Calculated properties

Calculations on GeSiC₂ (P6̄m2) with DFT-LDA yield a calculated direct band gap of 1.557 eV. Calculations on anti-Ruddlesden–Popper Ca4As2O (I4/mmm) (+1% uniaxial strain along [001]) with HSE06@PBE yield a calculated direct band gap of 2.373 eV. With r2SCAN meta-GGA, we obtain for HfZrGe₂O₈ (C222) a calculated direct band gap of 3.358 eV. With DFT (PBEsol), we obtain for BaMgF₂Cl₂ (Cm) a calculated direct band gap of 5.034 eV. With HSE06 hybrid DFT, we obtain for Sc2O2Te (I4/mmm) a calculated direct band gap of 2.492 eV. With DFT-LDA, we obtain for B2NP (P3m1) (-1% biaxial strain in the (11-20) plane) a calculated direct band gap of 0.978 eV. Calculations on Al₂PAs (R3m) (ε_biax = +1% in the (0001) plane, all other strains zero) with revPBE yield a calculated direct band gap of 2.187 eV. Calculations on Cd₂ZnSeTe₂ (Imm2) (shear strain of +2.25% between the [010] and [001] directions) with HSE06@PBE yield a calculated direct band gap of 1.487 eV. Calculations on Ge₂BiSbS₅ (Cm) (uniaxial strain ∥ [001]: -0.5%) with r2SCAN meta-GGA yield a calculated direct band gap of 0.575 eV. With MS2, we obtain for Y₂Sc₂GaN₅ (R3m) a calculated direct band gap of 1.464 eV. As measured, unstrained BaS (NaCl structure, Fm-3m) has a smallest direct gap of 3.94 eV (2 K, at X). Calculations on rock-salt barium monosulfide (uniaxial strain ∥ [001]: -2%) with GW (G0W0@PBE) yield a calculated direct band gap of 3.422 eV. With HSE03, we obtain for LiAgTa₂O₆ (R3) a calculated direct band gap of 3.537 eV. Calculations on Al4Ge (R-3m) with r2SCAN meta-GGA yield a calculated direct band gap of 0.744 eV. Calculations on ZnTiBr₆ (R3̄) (lattice fixed to that of ZnTiCl₆) with DFT (PBEsol) yield a calculated direct band gap of 1.006 eV. Experiment gives Ga3AlN4 (alloy, P63mc) a band gap of 3.95 eV (film, 106 nm, 300 K, spectroscopic ellipsometry). Calculations on Ga₃AlN₄ (P3m1) with GW (G0W0@PBE) yield a calculated direct band gap of 3.605 eV. With DFT (PBE), we obtain for InLu₃O₆ (Pm) a calculated direct band gap of 2.075 eV. Calculations on GaAlPSb (R3m) with B3LYP yield a calculated direct band gap of 1.380 eV. Experimentally, BN (hexagonal (layered), P63/mmc) has a smallest direct gap of 6.42 eV (film, 300 K, photocurrent excitation spectroscopy). With GW (G0W0@PBE), we obtain for BN (boron nitride) (P6̄m2) (ε_biax = -2.4% in the (0001) plane, all other strains zero) a calculated direct band gap of 6.372 eV. In experiments on CuGaO2 (Pna21), the optical gap is 1.47 eV (at an unstated temperature, by diffuse reflectance, on a powder). Calculations on 2H-copper(I) gallium oxide (P6₃/mmc) (biaxially strained by +2% in the (0001) plane) with HSE06+D3(BJ)-ATM yield a calculated direct band gap of 3.353 eV. Calculations on W2SSe3 (P-6m2) (P-6m2 order with 15% unlike pairs) with GFN1-xTB (tight binding) yield a calculated direct band gap of 1.156 eV. Calculations on Mg₂ZnO₃ (Immm) (biaxially strained by +2% in the (010) plane) with GW (G0W0@PBEsol) yield a calculated direct band gap of 4.858 eV. Calculations on Sr₂SnTiO₆ (P4/mmm) with r2SCAN meta-GGA yield a calculated direct band gap of 2.805 eV. Experimentally, TiO2 (anatase, I41/amd) has a smallest direct gap of 3.5 eV. With DFT (PBEsol), we obtain for titanium(IV) oxide(B) (C2/m) a calculated direct band gap of 2.996 eV. With revTPSS, we obtain for a free-standing 2D crystal of HfSnN₂Cl₂ a calculated direct band gap of 2.568 eV. With PBE0@PBE, we obtain for SiGe (P-3m1) a calculated direct band gap of 1.565 eV. As measured, unstrained BeO (wurtzite, P63mc) has a band gap of 10.6 eV. Calculations on wurtzite beryllium monoxide (under uniaxial strain of +3% in the [0001] direction, other dimensions fixed) with GW (G0W0@PBE) yield a calculated direct band gap of 9.911 eV. With r2SCAN meta-GGA, we obtain for AuScF₄ (R3̄m) a calculated direct band gap of 1.026 eV. With DFT (PBE), we obtain for YSc₂In₂N₅ (Immm) (biaxially strained by +1.6% in the (001) plane) a calculated direct band gap of 0.959 eV. With HSE06@PBE, we obtain for CdMgTe₂ (P3m1) a calculated direct band gap of 1.946 eV. Experimentally, CdZn3O4 (alloy, P63mc) has a band gap of 2.46 eV (film, near-band-edge luminescence). Calculations on CdZn3O4 (R3m) (on the lattice of MgZn3O4) with r2SCAN0 yield a calculated direct band gap of 2.624 eV. As measured, Al0.5In0.5P (alloy, F-43m) has a smallest direct gap of 2.69 eV (film, 5 K). Calculations on InAlP2 (P-4m2) (-1% uniaxial strain along [001]) with B3PW91 yield a calculated direct band gap of 2.951 eV. With GW (G0W0@PBE), we obtain for HfZrO₄ (hafnium zirconate) (P4̄m2) a calculated direct band gap of 6.048 eV.